First-principles data

CsCl-type SrTe [Pm-3m], at 2 GPa by TPSS → computed direct band gap 0.423 eV [lab value: SrTe (Fm-3m) at ambient pressure: smallest direct gap = 3.6 eV (optical spectroscopy)]
As2Se3 [C2/m] by GLLB-SC → computed direct band gap 1.182 eV [lab value: As2Se3 (phase not stated): smallest direct gap = 2.2 eV (single crystal, optical absorption and photoconduction)]
NaLi2Rh3S6 [R-3], +1.6% uniaxial strain along [0001] by HSE06 → unit-cell parameter a 6.142 angstrom, unit-cell edge length c 18.27 angstrom, calculated density 4.490 g/cm³, mean nearest-neighbor separation 2.461 angstrom, shortest S–X distance (X in the first shell) 2.368 angstrom, maximum distance from S to its first-shell neighbors 2.772 angstrom
Y2Ag2MgGa2 [P1], P1 ordering by r2SCAN+D3(BJ)-ATM → computed energy gap 0.00 eV
Ce2ZnNiN [P4/mmm] by PBEsol → c33 163.9 GPa, c44 42.72 GPa, Poisson's ratio (Voigt–Reuss–Hill average) 0.310, longitudinal wave velocity of the polycrystalline aggregate 4.592 km s⁻¹, transverse elastic wave velocity in the polycrystal 2.409 km s⁻¹, Debye temperature from elastic wave velocities 307.6 K
HgSnZn2Te4 [C2/m] by HSE06 (remark: doubtful: it includes the strain energy of another functional's geometry) → formation enthalpy -0.23 eV/atom
CI3F [Pnma] by PBEsol+D3(BJ) → computed energy gap 1.77 eV
NaLiTiF6 [P312] by HSE06+BSE → binding energy of the lowest zero-momentum exciton 3.571 eV, spectral position of the lowest-energy bright exciton 4.221 eV, real part of the complex refractive index at 589 nm with excitonic effects 1.640